Simulation summary

Crystal, Symmetry, System, Functional, Result, lab value
germanium monoxide, "Pnma, No. 62", -, r2SCAN+rVV10, density 4.803 g/cc; mean nearest-neighbour (NN) spacing 1.920 angstrom; a 8.947 angstrom; b lattice parameter 2.980 angstrom; lattice parameter c 4.597 angstrom; mean distance d_avg of the 3 nearest atoms from the Ge site 1.935 angstrom, -
InGeP, "Cm, No. 8", -, PBEsol, lowest Γ-point phonon frequency excluding acoustic modes (imaginary reported as negative) 47.06 1/cm, -
Cs2InBiBr6, Fm-3m, -, BEEF-vdW, calculated band gap 1.2 eV, -
CoPt3, "C2/m, No. 12", AFM ↑↓↑↓, SOGGA11, net magnetic moment μ 0.0 Bohr magnetons per atom, Co0.25Pt0.75 (Pm-3m): saturation moment per atom 0.7 μB
NiFe, "Pm-3m, No. 221", -, PBEsol, net magnetic moment μ 1.7 Bohr magnetons per atom, "Fe0.5Ni0.5 (alloy, Fm-3m): saturation moment per atom 1.69 μB (experimental value quoted from Swartzendruber et al.)"
BaSrPt2Pb6, Amm2, -, PBEsol, density of states within about 0.2 eV of the Fermi energy 0.415 states/eV per atom, -
FePSe, "P21/c, No. 14", uniaxially strained by -1.5% along [001], r2SCAN, calculated band gap 0.3 eV, -
LaZn5, "F-43m, No. 216", -, PBEsol, density of states within about 0.2 eV of the Fermi energy 0.417 states/eV per atom, -